## Ca2La4Pd3Pt3 (I4/mmm)
WC results
theoretical band gap: 0.00 eV

## Sr2CaRuO6 (I4/m)
HSE results
remark: doubtful
theoretical band gap: 0.66 eV

## trigonal Pb3Zr2SnO9 (#156), in the unit cell of Pb3Zr2TiO9
M06-SX results
theoretical band gap: 4.44 eV

## monoclinic Fr2Tl2I3Br (#6)
rVV10 results
theoretical band gap: 2.58 eV

## MgTe (F-43m), -2% biaxial strain in the (111) plane
DD-r²SCANH results
theoretical band gap: 3.95 eV
experimental value: unstrained MgTe (F-43m): band gap = 3.5 eV (quoted in the Experimental column of Table 1)

## tetragonal Ta5V (#123), +3% axial strain in the [110] direction
r²SCAN results
theoretical band gap: 0.00 eV

## trigonal LiHfSe2 (#164)
GGA-PBEsol results
theoretical band gap: 0.00 eV

## Ta4Se3S5 (Cm)
rVV10 results
theoretical band gap: 0.00 eV

## cubic TaNiSi (#216)
WC results
theoretical band gap: 0.00 eV

## RbLiCd3O4 (Cm), +1% uniaxial strain along [010], other dimensions held
DD-r²SCANH results
theoretical band gap: 2.85 eV

## PS2 (C2/m)
HSEsol results
theoretical band gap: 1.34 eV

## LiNaMoO4 (I-4)
HSE results
theoretical band gap: 6.16 eV

## Rb2AgCuTe2 (P-6m2), on the lattice of K2AgCuTe2
evGW@r²SCAN results
theoretical band gap: 1.72 eV

## tetragonal LaScRu (#129)
HSE results
theoretical band gap: 0.00 eV

## SnSi (Amm2)
HSE results
theoretical band gap: 0.62 eV

## rhombohedral SrZnO2 (#166), biaxially strained by -1% in the (10-10) plane
HSE results
theoretical band gap: 3.88 eV
experimental value: SrZnO2 (Pnma): band gap = 3.95 eV (nanostructure, optical absorption edge)

## monoclinic KRbLaAsSe4 (#10)
r²SCAN50 results
theoretical band gap: 3.62 eV

## rock-salt PbSe, +2.25% [110]/[001] shear strain
GW (G0W0@HSE06) results
theoretical band gap: 0.78 eV
experimental value: unstrained PbSe (cubic, Fm-3m): band gap = 0.27 eV (300 K)

## monoclinic Mg2Zn4SSe2Te3 (#6)
HSE results
theoretical band gap: 2.05 eV

## TaRh2B4 (Immm), +0.75% uniaxial strain along [001]
HSE results
theoretical band gap: 0.00 eV

## hexagonal ZrIrP (#189)
GGA-PBEsol results
theoretical band gap: 0.00 eV

## phi-AgIn2 (#140)
HISS+SOC results
theoretical band gap: 0.00 eV
experimental value: band gap = 0 eV (C16, a metal, no gap)

## hexagonal Cs6AgAuO2 (#187)
WC results
theoretical band gap: 1.47 eV

## tetragonal Au3In (#139)
optB88-vdW results
theoretical band gap: 0.00 eV